Calculated properties

Calculations on VP2 (vanadium diphosphide) (#12) with r2SCAN+SOC yield a heat of formation of -0.66 eV per atom.
Measurements on AgAlSe2 (I-42d) find a band gap of 2.55 eV (chalcopyrite). Calculations on chalcopyrite silver aluminum selenide (#122) with GW (G₀W₀@HSE06) yield a calculated band gap of 2.76 eV.
Calculations on Li2TlAsI6 (R-3) (+2% uniaxial strain along [0001], other dimensions held) with PBEsol yield a lowest optical phonon frequency at Γ (imaginary shown as negative) of 31.20 cm-1, a mean clamped-ion dielectric constant of 5.983 and a static refractive index n(0) averaged over directions of 2.446.
Measurements on Sb2Se3 (Pnma) find a volume of 26.92 Å³/atom (diffraction). With HSE06+D3, we obtain for Sb2Se3 (P-3m1) a volume per atom of 27.7 Å^3/atom.
Measurements on unstrained SiO2 (rutile (stishovite), P42/mnm) find a highest zone-centre phonon of 967 cm⁻¹ (Raman scattering). Calculations on orthorhombic tridymite (silica) (#20) ([100] axis strained uniaxially by +0.8%) with r²SCAN (remark: without LO-TO splitting) yield an ω_max(Γ) of 1260 cm-1.
With rev-vdW-DF2, we obtain for La2Pd2GeAs (#187) (under 2 GPa) a D(E) averaged from about 0.2 eV below to about 0.2 eV above EF of 0.590 states/eV per atom.
With TM, we obtain for Y2Zn (#140) (remark: doubtful: it includes the strain energy of another functional's geometry) a heat of formation of -0.14 eV per atom.
With PBEsol, we obtain for PtIn4 (#221) (lattice parameters set to CoIn4 values) a D(E) averaged from about 0.2 eV below to about 0.2 eV above EF of 0.434 states/eV per atom.
Calculations on MoPt2-type VPt2 (#71) ((001) biaxial strain, ε = +1%) with PET-MAD-S 1.6 (machine-learned potential) (remark: without LO-TO splitting) yield an ω_max(Γ) of 207 cm-1.
Calculations on Ba2ScNaO4 (#123) with MACE-MPA-0 (machine-learned potential) yield a polycrystalline shear modulus in the Voigt-Reuss-Hill approximation of 26.04 GPa, an E_Hill of 69.02 GPa, an elastic stiffness coefficient c11 of 138.9 GPa, an elastic stiffness coefficient c12 of 33.52 GPa, an elastic stiffness coefficient c13 of 30.64 GPa and an elastic stiffness coefficient c33 of 125.4 GPa.
Calculations on B3PAsSb (#8) ([100] axis strained uniaxially by -1.6%) with r²SCAN yield a lowest optical phonon frequency at Γ (imaginary shown as negative) of 154.6 cm-1, a direction-averaged lattice contribution to the thermal conductivity at 300 K of 163.3 W m⁻¹ K⁻¹ and an average lattice thermal conductivity of the isotopically pure crystal at 300 K of 188.3 W m⁻¹ K⁻¹.
Calculations on ordered LiHgP0.5Sb0.5 (#160) (lattice parameters set to Li2Cd2PSb values) with SevenNet-0 (machine-learned potential) (remark: without LO-TO splitting) yield an ω_max(Γ) of 284 cm-1.
Calculations on PbGe3Si (#44) ([010] axis strained uniaxially by -3%) with PET-MAD-S 1.6 (machine-learned potential) yield a volume per atom of 25.4 Å^3/atom.
With SevenNet-l3i5 (machine-learned potential), we obtain for CuAl2Si (#194) (remark: doubtful: it relaxed to a cell whose proportions differ from the given one's by over 8%) a heat of formation of 0.09 eV per atom.
With PBEsol, we obtain for Ga2NSb (#26) (under 6 GPa) a lowest optical phonon frequency at Γ (imaginary shown as negative) of 21.67 cm-1.
Calculations on KNaLiAsS4 (I-4) with LDA yield a heat of formation of -0.93 eV per atom.
With PBEsol, we obtain for ordered Cd0.25Hg0.5Zn0.25Te (#115) ((110) biaxial strain, ε = +1%) a calculated band gap of 0.00 eV.
Experimentally, RuB2 (orthorhombic layered, puckered boron honeycomb, Pmmn) has a resistivity of 22.5 μΩ cm (315 K, electrical transport). Calculations on ReB2-type RuB2 (P63/mmc) with PBEsol yield a room-temperature resistivity of 34.7 μΩ-cm.
Calculations on HfNbMo3 (R3m) with OFR2 yield a volume per atom of 16.7 Å^3/atom.
Calculations on Ca3Hf2ZrO9 (#65) with PBEsol yield a heat of formation of -3.24 eV per atom.
Calculations on BaSr3Ca2O6 (#12) with r2SCAN+D3(BJ) yield a highest Γ-point phonon frequency of the simulation cell of 424.3 cm-1.
Calculations on La4CdNiO4 (#65) with r²SCAN yield a mean separation ⟨d⟩ between nickel and its 22 closest neighbors of 3.831 Å.
With HSE06, we obtain for monoclinic indium tantalate ([010] axis strained by +1%, remaining dimensions unchanged) a calculated band gap of 5.27 eV.
Calculations on Ba2CdCu (R3m) (on the lattice of Ba2AgCu) with HSE06 (remark: without LO-TO splitting) yield an ω_max(Γ) of 135 cm-1.
Calculations on Cd5HgSe4Te2 (#156) ([11-20] axis strained uniaxially by +4.5%) with HSE06 yield a calculated band gap of 0.45 eV.
With PBEsol+D3(BJ), we obtain for SrAlAgSn2 (#119) a calculated band gap of 0.00 eV.
With PBEsol, we obtain for Sr2AuO2Br (#166) a static dielectric constant ε0 of 8.5.
With WC, we obtain for VIr3 (#221) ([001] axis strained uniaxially by +3%) (remark: doubtful) an E_strain of 15.55 meV atom⁻¹.
Calculations on AuAgSn4 (P4/mmm) with r2SCAN+SOC yield a volume per atom of 25.4 Å^3/atom.
In experiments on HfGe2 (Cmcm), the band gap is 0 eV (a metal, no gap). With HSE03+SOC, we obtain for HfGe2 (hafnium digermanide) (#63) a calculated band gap of 0.00 eV.
Calculations on ordered Sr0.5Ca0.5IrFeGe2 (#21) with MS-B86bl yield a calculated band gap of 0.00 eV.
With PBEsol, we obtain for Ca2AgZn (P4/mmm) (remark: doubtful) a mean carrier speed at the Fermi energy of 4.997 10⁵ m/s.